DFT results

Compound	Space group	Case	Theory	Remark	Result	lab value
CaPbSSe	R3m	-	PET-OMAD-S (machine-learned potential)	-	B$_{0}$ 51 GPa	-
Ti$_{2}$NbAl$_{9}$	Fmmm	-	r2SCAN meta-GGA	-	bulk resistivity at room temperature 15.2 μΩ cm	-
NbReMo$_{2}$Se$_{8}$	Pmm2	+3% equibiaxial strain in (010), other strain components zero	r2SCAN+rVV10	without LO-TO splitting	maximum zone-center phonon frequency (no LO-TO splitting) 312 cm⁻¹	-
Hf$_{2}$Ge	I4/mcm	+1% [110] uniaxial strain, lateral dimensions fixed	OFR2	-	calculated bandgap 0.00 eV	unstrained Hf2Ge (I4/mcm): band gap = 0 eV (metallic, no gap)
CaMgSe2	R-3m	-	GLLB-SC	-	electron band mass 0.42 m_0	-
NiAsTe	Pmn2$_{1}$	-	DFT (PBEsol)	-	min. optical phonon freq. at Γ (imag. as negative) 89.07 cm⁻¹	-
BaVN$_{3}$	Cmcm	-	PET-OMat-S (machine-learned potential)	-	V/N 16.1 Å^3/atom	-
Ni3AgN	Pm-3m, No. 221	-3% isotropic strain within the (001) plane	DFT (PBEsol)	-	V/N 10.4 Å^3/atom	-
As2Sb2S3	R-3m	-	HSE06+D3(BJ)	-	calculated bandgap 0.00 eV	-
Rb$_{2}$Li$_{2}$OBr$_{2}$	I4/mmm	-	HSE06 hybrid DFT	-	crystallographic density D$_{x}$ 3.477 g/cm3; average nearest-neighbour interatomic distance 2.606 Å; unit-cell parameter a 4.477 Å; cell parameter along the c axis 17.19 Å; average of the 2 shortest interatomic distances from the Li site 2.238 Å	-
Tl$_{2}$Ga$_{2}$Se$_{3}$Te	R3m	+2.4% equibiaxial strain in (0001), other strain components zero	r2SCAN+D3(BJ)	-	ΔE vs. the undeformed cell 8.927 meV per atom; mean in-plane stress σ$_{∥}$ (positive = tensile) 1.941 GPa	-
Sc$_{2}$Mn$_{2}$Al	Immm	-	MACE-MPA-0 (machine-learned potential)	-	modulus of rigidity (Hill average) 34.87 GPa; Young's modulus E in the Hill approximation 92.21 GPa; ν$_{VRH}$ 0.322; polycrystalline longitudinal elastic wave velocity v$_{l}$ 5.446 km/s; speed of sound (shear waves, polycrystal) 2.789 km/s; θ$_{D}$^el 363.2 K	-
ZrNbSb	I4/mmm	-2% equibiaxial strain in (100)	DFT-LDA	-	electronic DOS in a window of about ±0.2 eV centered on the Fermi energy 0.557 states/eV per atom	-
LiTlZrF6	P312	-1.5% biaxial strain in the (0001) plane	HSE06 hybrid DFT	-	calculated bandgap 6.66 eV	-
CoFe$_{8}$	I4/mmm	-	HSE06 hybrid DFT	-	electronic DOS in a window of about ±0.2 eV centered on the Fermi energy 0.877 states/eV per atom	-
NiRh$_{2}$Al$_{3}$	P$\bar{3}$m1	-	PET-OMat-S (machine-learned potential)	-	min. optical phonon freq. at Γ (imag. as negative) 150.2 cm⁻¹	-